Computed values

2H-tungsten disulfide (P63/mmc, No. 194), +1.5% biaxial strain in the (0001) plane; rVV10; volume 19.0 Å^3/atom [expt.: unstrained WS2 (P63/mmc): volume 17.68 Å³/atom (diffraction)]
Si2GeO6 (C2, No. 5), -2% biaxial strain in the (001) plane; rigid-ion Morse (force field); volume 13.2 Å^3/atom
RuVO4 (P-421m); DFT (PBE); volume 10.2 Å^3/atom
AlGe2TaO6 (Fm-3m), at 2 GPa; DFT (LDA); volume 10.8 Å^3/atom